DFT results

GW (G0W0 from PBEsol) gives KLaS2 (space group R-3m) a calculated direct gap Eg,dir of 4.343 eV.

mBJ gives BaS₃ (space group P4̄2₁m) (under biaxial strain of -3% in the (110) plane, other dimensions fixed) a calculated direct gap Eg,dir of 2.169 eV. Experiment gives BaS3 (P-421m) an optical gap of 2.6 eV (give or take 0.1, at room temperature, from a Tauc plot of transmittance, on a polycrystalline film).

HSE06 predicts that KI (space group Fm-3m) has a calculated direct gap Eg,dir of 4.915 eV. Experimentally, it has a band gap of 6.3 eV (direct).

SCAN gives ordered Sn₀.₁₂₅Si₀.₈₇₅ (space group P4̄m2) a calculated direct gap Eg,dir of 0.558 eV.

HSE06@PBE predicts that LaSCl (space group P4/nmm) has a calculated direct gap Eg,dir of 4.603 eV.

PBEsol predicts that chalcopyrite AgAlSe2 (space group I-42d) has a calculated direct gap Eg,dir of 1.079 eV. Experimentally, it has a band gap of 2.55 eV (chalcopyrite).

HSE06@PBE predicts that alpha-GeTe (space group R3m) (under 2 GPa) has a calculated direct gap Eg,dir of 0.845 eV.

PBEsol+D3(BJ) predicts that GaAl2P2Sb (space group I-4m2) (on the lattice of GaAl2P2As) has a calculated direct gap Eg,dir of 0.854 eV.

GW (G0W0 from PBE) predicts that cubic BN (under 8 GPa) has a calculated direct gap Eg,dir of 11.16 eV. Measurements on BN (hexagonal (layered), P63/mmc) find a smallest direct gap of 6.42 eV (film, 300 K, photocurrent excitation spectroscopy).

HSE06@PBE gives AlB₂N₂P (space group I4̄m2) (under biaxial strain of +2.4% in the (001) plane, other dimensions fixed) a calculated direct gap Eg,dir of 2.239 eV.

HSEsol gives rock-salt ZnO (space group Fm-3m) a calculated direct gap Eg,dir of 3.869 eV. Experiment gives ZnO (P63mc) a band gap of 3.3 eV (298 K).

GW (G0W0 from LDA) predicts that AlAs (biaxial ε∥ = +0.75%, (110) plane) has a calculated direct gap Eg,dir of 2.389 eV. Experimentally, unstrained AlAs (zincblende, F-43m) has a smallest direct gap of 3.03 eV (300 K, excitonic gap, high impurity content, photoluminescence).

PBE predicts that CaMgSi₂O₆ (space group R3̄) has a calculated direct gap Eg,dir of 5.188 eV.

r2SCAN gives SrMg2Sb2 (space group P-3m1) (-2% biaxial strain in the (0001) plane) a calculated direct gap Eg,dir of 2.175 eV.

HSE06@PBE predicts that fluorite CdF₂ (biaxial ε∥ = +0.8%, (001) plane) has a calculated direct gap Eg,dir of 5.568 eV. Experiment gives unstrained CdF2 (Fm-3m) a smallest direct gap of 8.4 eV.

HSE06 predicts that KZnAs (space group P6₃/mmc) has a calculated direct gap Eg,dir of 1.266 eV.